Simulation summary

manganese titanium oxide (MnTi2O6) [I41md, #109] by r2SCAN+U -> computed band gap 1.31 eV
RbKAgO(NO3) [Pca21, #29] by HSE06 -> computed band gap 2.16 eV
ZnIn2As2Te [Imm2, #44] by HSE06 with spin-orbit coupling -> computed band gap 0.71 eV
lanthanum yttrium hydride (LaYH4) [I41/amd, #141] by HSE06 -> computed band gap 0.00 eV
silver manganese iron oxide (AgMnFeO4) [P2/c, #13] by r2SCANh -> computed band gap 1.86 eV
gallium selenide (Ga6Se) [P-3m1, #164] by r²SCAN -> computed band gap 0.00 eV
Ca4P2Se [Cmcm, #63] by r²SCAN -> computed band gap 1.53 eV
intermetallic W3Al [Pm-3n, #223] by HSE06 -> computed band gap 0.00 eV
CaCoSiH [P4/nmm, #129] by r²SCAN -> computed band gap 0.00 eV
Be19B2C9 [R3m, #160] by r2SCANh -> computed band gap 0.77 eV
NO2 [R-3] by rev-vdW-DF2 -> computed band gap 1.32 eV
CuAl2-type FeGe2 by r²SCAN -> computed band gap 0.00 eV [measured: band gap 0 eV (metallic, no gap)]